Calculated properties

With r2SCAN, we obtain for Hf3Ta2VN6 (P3m1) (remark: doubtful) a formation energy of -1.54 eV per atom.

With mTASK, we obtain for CsFeI2Br (C2/m, #12) (spins parallel) a magnetic moment of 0.80 μB per atom.

Calculations on TaPtSe4 (P-3m1, #164) with r²SCAN+D3(BJ) yield a formation energy of -0.65 eV per atom.

With rigid-ion Morse (force field), we obtain for Mg6TiO8 (Fm-3m) (+1% uniaxial strain along [001]) a volume of 10.4 Å³ per atom.

Calculations on niobium monosulfide (P-6m2, #187) (+1.5% biaxial strain in the (0001) plane) with HSE06 yield a computed band gap of 0.00 eV.

Calculations on La4Ag3Au (P4/mmm, #123) with PBEsol yield a computed band gap of 0.00 eV.

With PBEsol, we obtain for Tl2SrZn2S4 (C2/m) a formation energy of -0.89 eV per atom.

Calculations on sanmartinite (zinc tungstate) (-1% biaxial strain in the (010) plane) with PBEsol yield a volume of 10.9 Å³ per atom. Measurements on unstrained ZnWO4 (P2/c) find a volume of 11.03 Å³/atom (diffraction).